Calculated properties

Calculations on Ag$_3$B$_5$O$_9$ in #19 (temperature: 300) with r2SCAN yield a lattice thermal conductivity along c at 300 K by the Boltzmann equation in r2SCAN of 1.13 W/(m K). With r²SCAN+rVV10, we obtain for PF$_3$ (trifluorophosphine) in #36 a net magnetic moment of 0.00 μB/atom. With r²SCAN+rVV10, we obtain for ZnHg$_2$Tl$_2$S$_4$ in #15 a volume of 24.3 Å³/atom. Calculations on ZnMg$_2$N$_2$ in #73 (gap: HSE06, wavelength: 193, period: 100, width: 30, height: 150) with an index that was given by hand (remark: with an index that was given by hand) yield a wire-grid extinction ratio at 193 nm of 56.5 dB, a wire-grid transmittance at 193 nm of 28 %, a film's refractive index n at 193 nm of 2.21 and a film's extinction coefficient k at 193 nm of 1.19. With r²SCAN+rVV10, we obtain for MgBi$_2$O$_4$ in #135 a formation energy of -1.80 eV/atom. With G₀W₀@r²SCAN, before the exciton, we obtain for zinc-blende beryllium telluride a theoretical band gap by G0W0, before the exciton of 3.26 eV. With r2SCAN, we obtain for Ga$_9$Cu$_{37}$Si$_6$ in #143 a shear modulus of 51 GPa and a Young's modulus of 136 GPa. Calculations on NbTlI$_3$Br$_3$ in #146 with r²SCAN+rVV10 yield a volume of 37.3 Å³/atom. In experiments on Zn2MgO3 (alloy, P63mc), the band gap is 3.99 eV (film, optical transmission). Calculations on Zn$_2$MgO$_3$ in #156 with HSE06 yield a theoretical band gap of 2.96 eV. With PBEsol, we obtain for a (101)-oriented Be$_3$Ru$_2$Ge surface in #123 a surface energy of 1.97 J/m2. With DD-r²SCANH with spin-orbit coupling, we obtain for Cs$_2$NO$_3$Cl in #62 an excess of the least direct gap over the band gap by DD-r2SCANH of 0.00 eV. Calculations on GaSi$_2$PO$_2$N$_4$ in #122 with r2SCAN yield a net magnetic moment of 0.00 μB/atom. With r2SCAN, we obtain for KNbS2 in R3m a theoretical least direct gap of 1.35 eV. With r²SCAN+rVV10, we obtain for a (112)-oriented MgLiKSiS$_4$ surface in #82 a surface energy of 0.64 J/m2. Calculations on TiBe$_2$O$_4$ in #64 with r2SCAN yield a density of 3.69 g/cm³, an energy above competing phases of 169 meV/atom and a cohesive energy of 6.34 eV/atom. Calculations on a (100)-oriented cubic spinel zinc indate surface with r2SCAN (remark: may be polar) yield a surface energy of 1.53 J/m2.